Calculated properties

We ran DFT (r2SCAN) on AsNbZr [I4/mmm, #139] and found that its calculated energy band gap is 0.00 eV.

We ran r2SCAN+rVV10 on Ba2ZnSb2 [Ibam] and found that its density is 5.46 g/cc, its decomposition energy (negative if stable) is -58 meV per atom and its cohesion energy is 3.42 eV per atom.

We ran DFT (r2SCAN) on BrInSeSn [P4/nmm, #129] and found that its conduction-band density of states effective mass is 0.85 m_e, its electron effective mass in the lightest direction is 0.14 m_e, its maximum directional electron effective mass is 3.03 m_e, its splitting between the lowest and next conduction bands at the conduction band minimum is 0.85 eV, its m*<sub>DOS</sub>,h is 1.58 m_e and its smallest principal effective mass of holes is 0.48 m_e.

When BaBrH [P4/nmm, #129] is calculated with r2SCAN+rVV10, the mean atomic volume is 24.9 Å3/atom. Experimentally, it has a volume of 25.79 Å³/atom (diffraction).

When CaNiSi<sub>2</sub> [Cmcm, #63] is calculated with DFT (r2SCAN), the E<sub>form</sub> is -0.61 eV per atom.

We ran DFT (r2SCAN) on Al<sub>2</sub>Cu<sub>4</sub>Pt [C2/m, #12] and found that its mean atomic volume is 12.7 Å3/atom.

When AcBO<sub>3</sub> [P2<sub>1</sub>/m, #11] (temperature: 300) is calculated with Boltzmann equation in PET-MAD, on a structure that the potential relaxed and DFT didn't, the relative coherence contribution to the lattice thermal conductivity at room temperature (BTE, machine-learned potential) is 9 %, the four-phonon scattering fraction for heat-carrying phonons at room temperature (BTE, MLIP) is 9 % and the phonon mean free path at 50% cumulative lattice thermal conductivity at room temperature (BTE, machine-learning potential) is 14.7 nm.

When CeHgN<sub>2</sub> [R-3m, #166] (temperature: 300) is calculated with Boltzmann equation in r2SCAN, the r²SCAN-calculated mean κ<sub>ph</sub> at room temperature is 19.5 W/m-K.

We ran DFT (r2SCAN) on CNb [P6<sub>3</sub>/mmc, #194] and found that its density is 7.34 g/cc, its cohesion energy is 7.28 eV per atom and its total density of states (TDOS) at E<sub>F</sub> is 0.417 per eV per atom. Experiment gives CNb (Fm-3m) a density of 7.788 g/cm³. Experiment gives CNb (NaCl type, Fm-3m) a cohesive energy of 8.16 eV per atom.

We ran DFT (r2SCAN) on CTlZr<sub>3</sub> [Pm-3m, #221] and found that its density is 8.52 g/cc, its decomposition energy (negative if stable) is 69 meV per atom, its cohesion energy is 5.89 eV per atom and its total density of states (TDOS) at E<sub>F</sub> is 0.52 per eV per atom.

We ran DFT (r2SCAN) on CaCuLiSi<sub>2</sub> [I-4m2, #119] and found that its calculated energy band gap is 0.00 eV.

When Al<sub>3</sub>Zr<sub>2</sub> [Fdd2, #43] is calculated with linear response in PBEsol, the electron-phonon coupling constant is 0.32.